DFT results

Sn2Pd3NiTm2 [Pn-3m, cubic] was studied in r2SCAN, where its cell volume per atom equals 18.1 Å³ per atom. LiScRuSn [F-43m] was studied in PBE, where its cell volume per atom equals 17.0 Å³ per atom. Within r²SCAN+rVV10, PdCs3F5 [P4/mmm, tetragonal] is found to have a cell volume per atom of 24.5 Å³ per atom. FeTc2P4 [C2/m, monoclinic] was studied in PBEsol, where its cell volume per atom equals 13.2 Å³ per atom. MoTaKO6 [R3m, rhombohedral] was studied in LDA, where its cell volume per atom equals 12.9 Å³ per atom. YVO4 [I41/amd] was studied in r2SCAN, where its cell volume per atom equals 13.3 Å³ per atom. In experiments on it, the volume is 13.28 Å³/atom (diffraction). HgCa2Sr [Cmcm, orthorhombic] was studied in r2SCAN, where its cell volume per atom equals 38.1 Å³ per atom. Na2InSb [I4/mmm] was studied in r2SCAN, where its cell volume per atom equals 25.8 Å³ per atom. ZrHfO4 [P21212, orthorhombic] was studied in r2SCAN, where its cell volume per atom equals 12.4 Å³ per atom. Within r2SCAN, MgPd6BBi [P4/nmm] is found to have a cell volume per atom of 15.5 Å³ per atom. Within r2SCAN, Sc6FeTe2 [P-62m] is found to have a cell volume per atom of 22.0 Å³ per atom. Within r²SCAN+rVV10, In4Te7Cl2 [P2/m, monoclinic] is found to have a cell volume per atom of 34.0 Å³ per atom.